PBEsol run on ScAlGa (space group Imma) finished: volume = 17.2 Å3/atom
PBE+D3(BJ) run on TiPt2S2Se4 (space group Cm, No. 8) finished: volume = 19.9 Å3/atom
PBE+D3(BJ) run on Ti2N2ClBr (space group R3m) finished: volume = 15.3 Å3/atom
PET-MAD-S 1.6 (machine-learned potential) run on Ni2TlS2 (space group I4/mmm, No. 139) finished: volume = 18.2 Å3/atom [measured: volume = 18.36 Å³/atom (diffraction)]
PBEsol run on MgZn2O3 (space group Cmc2_1, No. 36) finished: volume = 11.9 Å3/atom
r2SCAN run on ordered GaP0.5As0.5 (space group Pmn2_1, No. 31) finished: volume = 21.4 Å3/atom
PBEsol run on ScCu2InO4 (space group C2/m) finished: volume = 13.2 Å3/atom
PBEsol run on chalcopyrite CuTlSe2 finished: volume = 25.1 Å3/atom [measured: volume = 24.81 Å³/atom (diffraction)]
PET-MAD-S 1.6+D3(BJ) (machine-learned potential) run on Ti3SnSi4S16 (space group I-4m2, No. 119) finished: volume = 22.5 Å3/atom
MACE-MPA-0 (machine-learned potential) run on rhombohedral germanium selenide finished: volume = 23.5 Å3/atom [measured: GeSe (Pnma): volume = 22.57 Å³/atom (diffraction)]
PET-OMat-S+D3(BJ) (machine-learned potential) run on InGa5Se6 (space group Cm) finished: volume = 25.3 Å3/atom
MACE-MPA-0 (machine-learned potential) run on ordered AlAs0.5P0.5 (space group P3m1, No. 156) finished: volume = 22.1 Å3/atom